DFT results

Y2Zr2O7 pyrochlore
functional: PBE0@PBE
computed E_g^dir: 5.387 eV

InTe (C2/m)
functional: LDA
remark: doubtful: the gap is so narrow that the bands may be crossed or inverted
computed E_g^dir: 0.133 eV
experiment: InTe (tetragonal TlSe-type, I4/mcm): band gap 0.4 eV (77 K, scanning tunnelling spectroscopy)

SnMgSe2 (P4mm, no. 99)
functional: HSE06@PBE
computed E_g^dir: 1.250 eV

BaPbLaPO6 (F-43m, no. 216)
functional: HSE06@PBE
computed E_g^dir: 4.486 eV

α-cristobalite GeO2 (P41212, no. 92), +2.4% equibiaxial strain in (001)
functional: LDA
computed E_g^dir: 3.609 eV
experiment: unstrained GeO2 (rutile, P42/mnm): band gap 4.68 eV (10 K, optical absorption)

AlB7N8 (Cm, no. 8), +3% equibiaxial strain in (001)
functional: PBE0@PBE
computed E_g^dir: 6.236 eV

InGaAl2O6 (R3), +2.4% uniaxial strain along [0001]
functional: HSE06@PBE
computed E_g^dir: 4.693 eV

MgPbSSe (R3m, no. 160)
functional: PBEsol
computed E_g^dir: 1.017 eV

MoW3S8 (R3m)
functional: HSE06
computed E_g^dir: 2.178 eV
experiment: Mo0.25W0.75S2 (alloy, P63/mmc): optical gap 1.9 eV (1 layer, reflectance contrast at room temperature)

Mg2HfGeO6 (R3, no. 146), +1.5% equibiaxial strain in (0001)
functional: HSE06@PBE
computed E_g^dir: 5.154 eV

CuAu-ordered GaAlN2 (P-4m2), +3% biaxial strain in the (110) plane, other dimensions held
functional: LDA
computed E_g^dir: 2.347 eV

SrO (P4/nmm, no. 129)
functional: WC
computed E_g^dir: 3.216 eV
experiment: SrO (NaCl type, Fm-3m): smallest direct gap 5.79 eV (single crystal, 2 K, direct gap at X point)

MgTe (Fm-3m)
functional: HSE06@PBE
computed E_g^dir: 3.108 eV
experiment: MgTe (F-43m): band gap 3.6 eV

KLi2AsO4 (I-42m)
functional: HSE06
computed E_g^dir: 6.374 eV

Ba2ZrTiO6 (Fm-3m)
functional: r2SCAN
computed E_g^dir: 2.894 eV

α-MoTe2, +3.6% axial strain along [1-100] at fixed cross-section
functional: LDA
computed E_g^dir: 0.959 eV
experiment: unstrained MoTe2 (P63/mmc): smallest direct gap 1.06 eV (spectroscopic ellipsometry)